Calculated properties

Calculations on PbSi2C3 (I-4m2) with PBE yield a mean atomic volume of 13 Å3/atom. Calculations on CoNiAl (F-43m) with PBEsol yield a formation energy per atom of 0.1 eV per atom. Calculations on ω-titanium (at 8 GPa) with GFN1-xTB (tight binding) yield a minimum optical phonon frequency ω$_{min}$ at the Γ point (imaginary modes negative) of -77.01 cm^-1. Calculations on gallium phosphide with LDA yield a calculated smallest direct gap of 1.367 eV. Experiment gives it a smallest direct gap of 2.78 eV (zincblende, 300 K). With rev-vdW-DF2, we obtain for CuBrCl (#44) a mean atomic volume of 26 Å3/atom. Calculations on NaBiTe2 (P3m1) (on the lattice of CuBiTe2) with MS2 yield a calculated smallest direct gap of 0.366 eV. Calculations on CaZn$_3$O$_4$ (#38) with r2SCAN yield a mass density of 4.742 g/cc, an average distance from each atom to its closest neighbor of 1.997 Å, a lattice parameter a of 3.367 Å, a cell length b of 6.837 Å and a length of lattice vector c of 9.134 Å. With r2SCAN, we obtain for ZrTiO4 (Cmmm) (+2% biaxial strain in the (001) plane, other dimensions held) a hole conductivity effective mass (directional harmonic mean) of 2.389 m_e. With r2SCAN, we obtain for a sheet of InOCl an EA of 4.7 eV. With PET-MAD-S 1.6 (machine-learned potential), we obtain for TaNbO$_5$ (#10) (+1.5% biaxial strain in the (001) plane, other dimensions held) a strain energy E$_s$ of 9.474 meV per atom and an average in-plane stress (tensile positive) of 7.124 GPa. Calculations on zinc-blende Sn$_{0.5}$Ge$_{0.5}$ with GFN1-xTB (tight binding) yield a mean atomic volume of 28 Å3/atom. With HSE06@PBE, we obtain for Bi$_2$Sb$_2$S$_3$Te$_3$ (#8) (+2% biaxial strain in the (010) plane) a calculated smallest direct gap of 0.953 eV. Calculations on cubic perovskite lead metastannate (#221) with LDA yield a m$_e$* of 0.20 m_e. Calculations on RuCu2Al6 (I4/mmm) (at 3 GPa) with PBE yield a N(E) within ~0.2 eV of E$_F$ of 0.411 states/eV per atom. Calculations on ordered Mg$_{0.5}$Zn$_{0.5}$O (#166) (-1% uniaxial strain along [0001]) with PBEsol yield a static dielectric constant κ of 16. Calculations on Al3NPAs (P3m1) (+2% biaxial strain in the (0001) plane, other dimensions held) with PBEsol0 yield a calculated band gap of 0.4 eV. Calculations on SnSi3 (P-4m2) (-1% biaxial strain in the (110) plane) with PBEsol yield a mean atomic volume of 23 Å3/atom. Calculations on carbon (#227) (-0.5% biaxial strain in the (111) plane) with r²SCAN+D3(BJ) (remark: without LO-TO splitting) yield a top zone-centre optical mode of 1349 cm^-1. When unstrained C (diamond, Fd-3m) is measured, the highest zone-centre phonon is 1332 cm⁻¹ (single crystal, Raman). Calculations on Be$_2$AsI (#156) with PBE+D3(BJ) yield a mean atomic volume of 21 Å3/atom. Calculations on TeCrO6 (Amm2) with rev-vdW-DF2 yield a mean atomic volume of 13 Å3/atom. Calculations on Ga2AlPAs2 (P3m1) with r2SCAN yield a mean atomic volume of 22 Å3/atom. With PBE, we obtain for sodium zinc orthosilicate (#7) (+1.2% biaxial strain in the (001) plane) a calculated smallest direct gap of 3.255 eV. With HSE06@PBE, we obtain for ordered Ga$_{0.5}$Al$_{1.5}$O$_3$ (#155) a calculated band gap of 6.3 eV. When Ga0.5Al1.5O3 (alloy, R-3c) is measured, the band gap is 7.88 eV (film, XPS energy-loss onset). With PBEsol, we obtain for Sr5In4Al (P4/mmm) a mean atomic volume of 31 Å3/atom.